Simulation summary

crystal & space group & system & theory & remark & result & experiment \\
\hline
rhombohedral Ba$_{2}$PbWO$_{6}$ & #148 & - & r2SCAN & - & average electron effective mass 0.72 mₑ & - \\
Na2LiI5 & C2/m & - & r2SCAN+rVV10 & - & calculated smallest direct band-gap energy E$_{g}$,dir 2.29 eV & - \\
trigonal Th$_{2}$CH$_{3}$ & #164 & - & linear response in PBEsol & - & λ$_{e}$-ph 0.61 & - \\
orthorhombic Ca$_{4}$MgGe$_{2}$N$_{6}$ & #70 & - & r2SCAN & - & crystallographic density D$_{x}$ 3.70 g/cm³; cohesive energy (E$_{coh}$) 4.46 eV/atom & - \\
PdSiS & Pca21 & - & r2SCAN+rVV10 & - & average volume per atom 16.3 Å3/atom & - \\
BaAg2Se2 & Pnma & - & r2SCAN+rVV10 & - & largest principal effective mass of holes 2.05 mₑ; vertical energy spacing from the valence band edge to the next band below 0.32 eV; minimum energy separation to the next conduction band for states near the CBM 0.93 eV; minimum splitting between the top two valence bands near the VBM 0.13 eV; energy separation between the CBM and the opposite-spin conduction band edge 0.00 eV; magnitude of the exchange splitting of the valence band edge 0.00 eV & - \\
cubic RuTeSe & #198 & - & r2SCAN & - & magnetic moment per atom 0.00 μ_B/atom & - \\
monoclinic Cu$_{2}$GeTe$_{3}$ & #6 & - & rev-vdW-DF2 & - & average volume per atom 24.3 Å3/atom & - \\
orthorhombic Li$_{2}$NiP$_{2}$ & #63 & - & HSE06 & - & calculated band gap E$_{g}$ 1.11 eV & - \\
BiI2Cl & Immm & - & r2SCAN+D4 & - & magnetic moment per atom 0.00 μ_B/atom & - \\
vacancy-ordered double perovskite Cs2TeBr6 & Fm-3m & - & HSE06 & - & calculated smallest direct band-gap energy E$_{g}$,dir 2.81 eV & - \\
orthorhombic SrHgS$_{2}$ & #58 & temperature: 300 & Boltzmann equation in PET-MAD (on a structure that the potential relaxed and DFT didn't) & - & mean lattice thermal conductivity κ$_{L}$ at 300 K (BTE, machine learning potential) 3.60 W/m-K; lattice thermal conductivity along the most conductive direction at 300 K from the Boltzmann transport equation with a machine-learned potential 4.20 W/m-K; lowest directional lattice thermal conductivity at 300 K from the Boltzmann transport equation with a machine-learning interatomic potential 3.20 W/m-K; κ$_{ph}$ anisotropy ratio (max/min, 300 K, MLFF + BTE) 1.32; directionally averaged lattice thermal conductivity κ$_{L}$ of the isotopically pure crystal at 300 K from the phonon BTE with an ML potential 3.70 W/m-K; average phonon linewidth-to-frequency ratio at 300 K from the Boltzmann transport equation with a machine-learned interatomic potential 2.4 % & - \\
cubic Li$_{3}$Tl & #225 & - & r2SCAN & - & formation energy -0.26 eV/atom & - \\
orthorhombic Tl$_{2}$Mo$_{2}$O$_{7}$ & #64 & - & r2SCAN+rVV10 & - & magnetic moment per atom 0.00 μ_B/atom & - \\
orthorhombic V$_{4}$MoO$_{13}$ & #25 & - & HSE06 & - & calculated band gap E$_{g}$ 2.40 eV & - \\
orthorhombic TiZnAl & #65 & - & PBEsol & - & logarithmic average phonon frequency ω$_{log}$ 24.5 meV; twice the first moment of the Eliashberg function α²F(ω) 178 meV² & - \\
NaHgPO4 & Cmcm & - & HSE06 & - & calculated band gap E$_{g}$ 3.32 eV & - \\
hexagonal Tc$_{3}$N & #187 & - & r2SCAN & - & magnetic moment per atom 0.00 μ_B/atom & - \\
TlAgTeO3 & Iba2 & - & DD-r2SCANH with spin-orbit coupling & - & calculated band gap E$_{g}$ 3.70 eV & - \\
CsNbO3 & C2/m & - & r2SCAN & with a line 94% as strong at 209 cm⁻¹ & phonon frequency ω of the strongest Raman-active mode with 120 < ω < 400 cm⁻¹ 397 cm⁻¹ & - \\
tetragonal MoRe$_{2}$B$_{2}$ & #127 & - & time-dependent LDA & - & energy of the dominant peak in the electron energy-loss spectrum from time-dependent DFT 27.6 eV & - \\
MgIr3 & Imm2 & - & r2SCAN & - & average volume per atom 14.4 Å3/atom & - \\
monoclinic Ba$_{2}$Pb(BO$_{3}$)$_{2}$ & #12 & - & HSE06 & - & calculated smallest direct band-gap energy E$_{g}$,dir 4.09 eV & - \\
Sr3ReN4 & Fmm2 & - & r2SCAN & - & crystallographic density D$_{x}$ 6.13 g/cm³; formation energy with respect to competing phases 143 meV per atom; cohesive energy (E$_{coh}$) 4.84 eV/atom; electronic density of states at the Fermi level N(E$_{F}$) 0.41 per eV per atom & - \\
monoclinic Li$_{2}$TiS$_{3}$ & #12 & - & HSE06 & - & calculated band gap E$_{g}$ 1.59 eV & - \\
cubic Y$_{3}$MgN & #221 & - & r2SCAN+rVV10 & - & magnetic moment per atom 0.00 μ_B/atom & - \\
orthorhombic K$_{2}$Au & #63 & - & r2SCAN & - & average volume per atom 50.7 Å3/atom & - \\
tetragonal NaAuBr$_{4}$ & #140 & - & r2SCAN+rVV10 & - & magnetic moment per atom 0.00 μ_B/atom & - \\
monoclinic Rb$_{3}$AgPdO$_{4}$ & #12 & - & r2SCAN & - & formation energy -1.02 eV/atom & - \\
tetragonal TaGa$_{3}$ & #139 & - & isotropic Eliashberg theory in r2SCAN & - & isotropic Eliashberg T$_{c}$ (r2SCAN) 0.0 K & - \\
NiGa & P6/mmm & - & r2SCAN & - & r2SCAN electron-phonon resistivity at 300 K in the lowest-resistivity direction 2.88 micro-ohm cm; resistivity ratio of the least conductive to the most conductive direction at the r2SCAN level 8.87; Ziman resistivity ρ$_{e}$-ph at T = 77 K (r²SCAN) 0.99 micro-ohm cm; temperature coefficient of the phonon-limited resistivity at 300 K in r2SCAN 0.37 % per K; electron mean free time in the Drude model at 300 K 22.1 fs; plasma energy ħω_p (r2SCAN) 5.61 eV & - \\
SrZn2P2 & P-3m1 & - & QSGW with the vertex & - & vertex-corrected QSGW band gap 1.77 eV; E$_{g}$^dir (QSGW + vertex) 2.07 eV & band gap = 1.7 eV (powder, diffuse reflectance), smallest direct gap = 1.89 eV (powder, diffuse reflectance) \\